Calculated properties

compound & symmetry & case & expt. & functional & remark & result \\
\hline
Al1 As2 In2 P1 & P3m1 & (11-20)-oriented surface, 8.4 Å thick & - & PBE & - & ionization potential 5.2 eV \\
WMo2S6 & Cm & - & - & PBE+D3(BJ) & doubtful & mean electron mass 0.60 electron masses \\
Ir5 Ru1 & C2/m & (0 1 0)-oriented surface, 12.1 Å thick & - & r2SCAN & doubtful: it includes the strain energy of another functional's geometry & surface energy 3.2 J/m² \\
B1 HfC & - & (1 1 0)-oriented surface, 9.9 Å thick & HfC (phase not stated): mean surface energy 1.825 J/m² (1773 K, multiphase equilibrium) & PBE & - & surface energy 3.6 J/m² \\
Zn3SSe2 & P3m1 & (11-20) surface, 8.0 Å film & - & PBE & - & mean distance to the nearest neighbour 2.368 Å; distance between the film's outermost nuclei 6.500 Å; shortest distance between two atoms 2.284 Å \\
Al1 B1 N1 P1 & P-6m2 & Ti$_{Al}$, on 1 of 9 sublattice sites & - & PBE+D3(BJ) & doubtful: the moment doesn't fit the electron count, so bands are partly filled on this k-mesh & calculated gap between filled and empty levels 0.000 eV \\
TiIrBr6 & C2/c & - & - & vdW-DF-cx & - & volume 26 Å³ per atom \\
ordered In$_{0.75}$Ga$_{0.25}$Se & I422 & - & - & PET-OMat-S (machine-learned potential) & - & energy of mixing from InSe and GaSe in the I4/mcm structure 34.85 meV/atom \\
Cs2MgCdBr6 & P-3m1 & (10-10) surface, 6.6 Å film & - & PET-OMat-S (machine-learned potential) & - & surface energy 0.1 J/m² \\
BiInSe3 & P21/m & - & - & PBE+D3 & doubtful & mean electron mass 0.12 electron masses \\
Cu & Fm-3m & (1 1 0)-oriented surface, 5.0 Å thick & - & PBEsol & doubtful & density of states within about 0.2 eV of the Fermi level 0.377 states/eV per atom \\
ordered Ga$_{0.25}$Al$_{0.75}$As$_{0.25}$Sb$_{0.75}$ & R3m & (11-20)-oriented surface, 4.3 Å thick & - & LDA & doubtful: it includes the strain energy of another functional's geometry & surface energy 0.6 J/m² \\
α-GeSe & - & - & smallest direct gap 1.15 eV (single crystal, room-temperature absorption) & PBE & - & calculated smallest direct gap 0.898 eV \\
Ge1 Si1 W1 & I4mm & (1 1 0)-oriented surface, 4.6 Å thick & - & PBE & - & work function 4.4 eV \\
O2 Ti1 & C2 & F$_{O}$ (site 3 of 5), on 1 of 16 sublattice sites & - & PBEsol & - & lattice constant a 8.688 Å; lattice constant b 13.67 Å; lattice constant c 5.593 Å; mean distance from the doped site to its 2 nearest neighbours 1.941 Å; change in volume per atom 2.336 % \\
InBP2 & R3m & (11-20) surface, 5.5 Å film & - & PBE & - & ionization potential 4.2 eV \\
Au1 Ge2 Sb1 Te5 & P3m1 & Br$_{Te}$ (next to 6 Ge), on 1 of 20 sublattice sites & - & optB88-vdW & - & density of states within about 0.4 eV of the Fermi level 0.378 states/eV per atom \\
rock-salt NaCl & - & S$_{Cl}$, on 1 of 27 sublattice sites & undoped NaCl (rock salt, Fm-3m): band gap 8.75 eV (mostly low-temperature values) & PBE0 & - & calculated widest gap near the Fermi level 3.473 eV; calculated gap between filled and empty levels 2.654 eV; net spin moment of the cell 1 μB; largest spin moment on one atom 0.503 μB \\
SrAl2B2O7 & R32 & neutral B vacancy, 36-atom cell & - & PBEsol & doubtful & largest spin moment on one atom 0.778 μB \\
Bi1 I6 Sb1 & R-3 & - & - & PBE+D3(BJ) & - & energy of mixing from BiI3 and SbI3 in the R-3 structure 0.423 meV/atom \\
Cu1 Pd3 & I4/mmm & neutral Pd$_{Cu}$, 32-atom host supercell & - & LDA & doubtful & density of states within about 0.4 eV of the Fermi level 1.102 states/eV per atom \\
wurtzite SiC & - & neutral C$_{Si}$, 36-atom supercell at -0.75% (0001) epitaxial strain & undoped SiC (2H, P63mc): band gap 3.2 eV & HSE06@PBE & - & calculated widest gap near the Fermi level 3.087 eV; calculated gap between filled and empty levels 3.087 eV \\
ordered Hf$_{0.25}$Ti$_{0.75}$ & Imm2 & - & - & r2SCAN & - & volume 19 Å³ per atom \\
Bi2 Hf1 Sb4 Sr1 & P4/mmm & - & - & PBEsol & - & density of states within about 0.4 eV of the Fermi level 0.611 states/eV per atom \\